DFT results

Cs₂PbCl₆ (space group Fm-3m, cubic), gap: G0W0 | the Bethe-Salpeter equation (on r2SCAN's bands, from G0W0's gap) | calculated lowest dipole-allowed excitonic transition energy (using the G_0W_0 gap) 3.02 eV
HgBr₂ (space group C2/m, monoclinic) | r2SCAN+rVV10 | ΔHf -0.54 eV/atom; vs experiment: HgBr2 (Cmc21): formation enthalpy = -169.4 kJ/mol (298 K, evaluated thermochemical value)
NiTe2 (space group Pa-3) | r2SCAN | maximum local magnetic moment 0.84 μB | magnetization 0.00 T | absolute value of the spin polarization at EF 0.0 % | energy of the lowest non-ferromagnetic order relative to the ferromagnetic state -31 meV per magnetic atom
LiSr2NpO6 (space group P21/c) | PBE | average volume per atom 14.2 Å³ per atom